Simulation summary

Calculations on Mg2YPt2 in I4/mmm with optB88-vdW yield a V/N of 20.0 Å³/atom.
Calculations on orthorhombic Al2S3 (aluminium sulfide) in Imm2, #44 with DFT-r2SCAN yield a V/N of 21.9 Å³/atom.
Calculations on tetragonal Al1 Mo1 Nb1 W1 in P4mm, #99 with optB88-vdW yield a V/N of 16.4 Å³/atom.
Calculations on monoclinic Cu2 Se1 Sn1 Te3 Zn1 in Cm, #8 with PET-OMat-S (machine-learned potential) yield a V/N of 28.0 Å³/atom.
Calculations on trigonal Nb3 S5 Se5 Sn2 in P3m1, #156 with r2SCAN+D3(BJ) yield a V/N of 22.2 Å³/atom.
With MS2, we obtain for V in P6/mmm a V/N of 13.6 Å³/atom. Experiment gives V (Im-3m) a volume of 13.83 Å³/atom (diffraction).
Calculations on orthorhombic Al2 Bi1 O8 Sb1 in Immm, #71 with DFT-HSE06 yield a V/N of 10.6 Å³/atom.
Calculations on rhombohedral ordered Ga0.8Al0.2N in R3m, #160 with PBEsol0 yield a V/N of 11.0 Å³/atom.
Calculations on cubic Ag3 Pt1 in Pm-3m, #221 (+1% isotropic strain within the (111) plane) with r2SCAN+SOC yield a V/N of 16.8 Å³/atom.
Calculations on Cu3AlGa2S6 in C2/m with PET-OMAD-S (machine-learned potential) yield a V/N of 18.7 Å³/atom.
Calculations on orthorhombic Ta5 V1 in Cmmm, #65 (+2.25% isotropic strain within the (010) plane) with HISS yield a V/N of 17.7 Å³/atom.
Calculations on tetragonal Ag1 In1 Ta1 Zn1 in P4mm, #99 with DFT-r2SCAN yield a V/N of 17.4 Å³/atom.
Calculations on orthorhombic As1 Ga4 N1 P2 in Pmm2, #25 with r2SCAN+D3(BJ)+SOC yield a V/N of 18.0 Å³/atom.
With SevenNet-0 (machine-learned potential), we obtain for monoclinic Br1 Cl1 H2 K4 in P2/m, #10 (pressurized to 4 GPa) a V/N of 24.1 Å³/atom.
With DFT-HSE06, we obtain for cubic Mg1 O1 Sc3 in Pm-3m, #221 a V/N of 17.9 Å³/atom.
With rMS-RPBEl, we obtain for half-Heusler TiPtGe in F-43m, #216 a V/N of 17.6 Å³/atom.
With DFT-PBEsol, we obtain for monoclinic Ac1 In1 S2 in P21/m, #11 a V/N of 25.0 Å³/atom.
Calculations on Be2Zn3CdSe2Te4 in C2 (+1% uniaxial strain along [100]) with DFT-PBEsol yield a V/N of 25.0 Å³/atom.
With rVV10, we obtain for tetragonal Cd1 Se2 Sn1 in P4/mmm, #123 a V/N of 26.3 Å³/atom.
With DFT-r2SCAN, we obtain for Ca6HfSe7S in I4mm a V/N of 26.8 Å³/atom.
With r2SCAN+rVV10, we obtain for orthorhombic Ca1 O8 Te1 Zr2 in Cmmm, #65 (+1.5% isotropic strain within the (001) plane) a V/N of 13.0 Å³/atom.
Calculations on orthorhombic ordered Sc0.5In0.5N in Pmmn, #59 with PET-OMat-S (machine-learned potential) yield a V/N of 12.3 Å³/atom.
With DFT-HSE06, we obtain for orthorhombic C4 Ti1 W3 in Cmmm, #65 a V/N of 10.1 Å³/atom.
With GFN1-xTB (tight binding), we obtain for Al3InAs4 in P-43m (at 3 GPa) a V/N of 21.7 Å³/atom.
With DFT-PBEsol, we obtain for tetragonal Ca2 Ge1 P4 Sn1 in I-4, #82 a V/N of 24.0 Å³/atom.
With EAM (force field), we obtain for tetragonal Ni1 Ta1 in P4/nmm, #129 (-0.75% isotropic strain within the (001) plane) a V/N of 14.1 Å³/atom.
Calculations on trigonal Cu2 K1 Na1 Se2 in P-3m1, #164 (-3% isotropic strain within the (0001) plane) with DFT-PBEsol yield a V/N of 20.7 Å³/atom.
Calculations on monoclinic Al2 Au2 S3 Se1 in C2, #5 with DFT-r2SCAN yield a V/N of 21.9 Å³/atom.
With DFT-HSE06, we obtain for cubic Ag1 La5 S8 in F-43m, #216 a V/N of 30.4 Å³/atom.
With r2SCAN+rVV10, we obtain for orthorhombic Nb4 Ni1 in Fmmm, #69 a V/N of 16.3 Å³/atom.
Calculations on CdGeTeO6 in P312 with SevenNet-l3i5+D3(BJ) (machine-learned potential) yield a V/N of 12.2 Å³/atom.
Calculations on tetragonal Mg1 Ta1 Ti1 in P4/nmm, #129 with SG4 yield a V/N of 18.9 Å³/atom.